spinel CuV₂S₄, under biaxial strain of -1% in the (110) plane; DFT (PBEsol); volume: 16 Å³ per atom
VMoTe4 in P-6m2; rev-vdW-DF2; density of states within about 0.2 eV of the Fermi level: 0.301 states/eV per atom; spin polarisation near the Fermi level: -24.81 %; largest spin moment on one atom: 0.854 μB
MnFeAs in No. 189, under biaxial strain of +1.5% in the (101̄0) plane; DFT (PBE) (remark: doubtful); density of states within about 0.2 eV of the Fermi level: 0.456 states/eV per atom; spin polarisation near the Fermi level: -23.31 %
Ca₃BeF₈ in No. 65; AM05 (remark: doubtful); lowest optical phonon at the zone centre (negative if imaginary): -417.7 cm⁻¹
Zr2Nb3C2N3 in R3m; AM05; volume: 11 Å³ per atom
Mn₃B in No. 63; DFT (PBE) (remark: doubtful); density: 7.829 g/cm³; mean distance to the nearest neighbour: 2.084 Å; lattice constant a: 2.721 Å; lattice constant b: 8.268 Å; lattice constant c: 6.623 Å; mean distance from the Mn site to its 2 nearest neighbours: 2.088 Å
LaGaSc2O6 in R3; r2SCAN+rVV10 (remark: doubtful); hole mass (harmonic mean over directions): 2.050 m_e
In₆Sb₅Bi in No. 115; PET-OMAD-S (machine-learned potential); elastic constant C44: 28.01 GPa
Ba₃Mg₂Hf₃Sb₁₀ in No. 38; DFT (PBE); formation energy: -0.4 eV per atom
Nb₂Cr₂CN in No. 99, under biaxial strain of -1.5% in the (001) plane; PET-OMAD-S (machine-learned potential); volume: 11 Å³ per atom
MnNbAs₂ in No. 164, under biaxial strain of +1% in the (0001) plane; MACE-MPA-0 (machine-learned potential); energy relative to the unstrained cell: 0.620 meV/atom; mean in-plane stress, positive in tension: 0.579 GPa
MoPb₂ in No. 180; r2SCAN meta-GGA; formation energy: 0.7 eV per atom
wurtzite CdS in P63mc, on the lattice of HgS; r2SCAN meta-GGA; calculated smallest direct gap: 1.541 eV; vs observed: unstrained CdS (wurtzite, P63mc): band gap = 2.42 eV (at Γ)
Pb₂CoZnS₄ in No. 123, pressure: 3 GPa; BLYP; magnetic moment: 0.2 μB per atom
BaLuO₂I in No. 63; DFT (PBEsol); density: 6.552 g/cm³; mean distance to the nearest neighbour: 2.515 Å; lattice constant a: 6.050 Å; lattice constant b: 13.69 Å; lattice constant c: 5.769 Å
Y₂Se₂HI in No. 25, (010) biaxial strain, ε_∥ = +3%, ε_⊥ = 0; PET-MAD-S 1.6 (machine-learned potential); energy relative to the unstrained cell: 11.68 meV/atom; mean in-plane stress, positive in tension: 2.307 GPa
Pb2SSe, sheet, +0.5% biaxial strain in its plane; vdW-DF-cx (remark: doubtful); electron affinity: 3.1 eV
ordered InP₀.₆As₀.₄ in No. 119; PBE+D3 (remark: doubtful: it includes the strain energy of another functional's geometry); formation energy: -0.2 eV per atom
monoclinic InSe in C2/m; PBE+D3(BJ) (remark: without LO-TO splitting); highest zone-center phonon: 211 cm⁻¹; vs observed: InSe (gamma (layered), R3m): highest zone-centre phonon = 227 cm⁻¹ (Raman)
Co₂RuSi in No. 225; DFT-LDA (remark: doubtful: the cell is unstable against strain in DFT); elastic constant C11: 120.0 GPa; elastic constant C12: 336.5 GPa; elastic constant C44: -329.3 GPa
cubic perovskite SrNbO3 in Pm-3m; DFT-LDA; volume: 13 Å³ per atom; vs observed: SrNbO3 (Pnma): volume = 13.07 Å³/atom (diffraction)
LaTiTaO₆ in No. 33, under biaxial strain of -2.25% in the (001) plane; DFT (PBE); calculated band gap: 3.1 eV
AlCdInO4 in R3m; DFT (PBE); formation energy: -1.8 eV per atom
CdCoF₄ in No. 65, AFM, alternating (010) planes; DFT (PBEsol) (remark: doubtful); calculated band gap: 0.2 eV
HfWTi2O8 in Cmm2; DFT (PBE); density of states within about 0.4 eV of the Fermi level: 0.383 states/eV per atom; spin polarisation near the Fermi level: 44.65 %; largest spin moment on one atom: 0.399 μB
PbSiCSn in No. 156; PET-OMat-S (machine-learned potential); formation energy: 0.6 eV per atom
h-ZrRuP; DFT (PBEsol); density: 8.281 g/cm³; mean distance to the nearest neighbour: 2.528 Å; lattice constant a: 6.409 Å; lattice constant c: 3.776 Å; mean distance from the Zr site to its 11 nearest neighbours: 2.835 Å; vs observed: a = 6.459, c = 3.778 Å (Fe2P type, 298 K)
gamma-CuI in F-43m, -1% biaxial strain in the (111) plane; GFN1-xTB (tight binding); electron effective mass: 0.16 electron masses; vs observed: unstrained CuI (γ, zincblende, F-43m): electron mass = 0.3 m_e
Pb₃SnTi₂O₉ in No. 8, +1% uniaxial deformation along [010], cell otherwise fixed; LDA+U; hole mass (harmonic mean over directions): 0.598 m_e
Ta₄BC in No. 97, +6.75% shear, axes [001] and [100]; LAK; density of states within about 0.2 eV of the Fermi level: 0.429 states/eV per atom
Ba₃LaTa₃O₁₂ in No. 160; SevenNet-0 (machine-learned potential); volume: 14 Å³ per atom
PbZnH4 in P4/mmm; SCAN; density of states within about 0.2 eV of the Fermi level: 0.142 states/eV per atom